First-principles data

rocksalt SiC | r²SCAN (remark: doubtful: it includes the strain energy of another functional's geometry) | E − E_ZB: 854.9 meV per atom
MgCo2O4 (space group Pmmn) | DFT-LDA | average electron effective mass: 0.93 m₀
orthorhombic Mg2ZnSe2S (space group Cmc21, no. 36) | PET-OMAD-S (machine-learned potential) | ΔH_f: -1.09 eV/atom
orthorhombic GaAl3As4 (space group Pmm2, no. 25) | SevenNet-0 (machine-learned potential) | V/N: 23.6 Å^3/atom
tetragonal Mg5S4Se (space group I4/mmm, no. 139) | DFT-LDA | ρ: 3.126 g/cm³ | ⟨d_NN⟩: 2.553 Å | unit-cell edge length a: 3.671 Å | length of lattice vector c: 25.91 Å | average Mg-site bond length (6 nearest neighbors): 2.595 Å
PdSi (space group F-43m), at 12 GPa | GGA-PBEsol | V/N: 17.8 Å^3/atom [observed: PdSi (Pnma) at ambient pressure: volume 14.65 Å³/atom (diffraction)]
ZnIn2Se4 (space group Aem2) | GGA-PBE (remark: doubtful) | hole effective mass m_h* harmonically averaged over directions: 0.269 m₀
LaCl3, two-dimensional structure | HSE | theoretical min. direct gap: 6.744 eV